Benchmark for B2 HoZn

Volume
- calculated, r²SCAN: 21.93 Å³/atom
- measured: 22.33 Å³/atom (diffraction)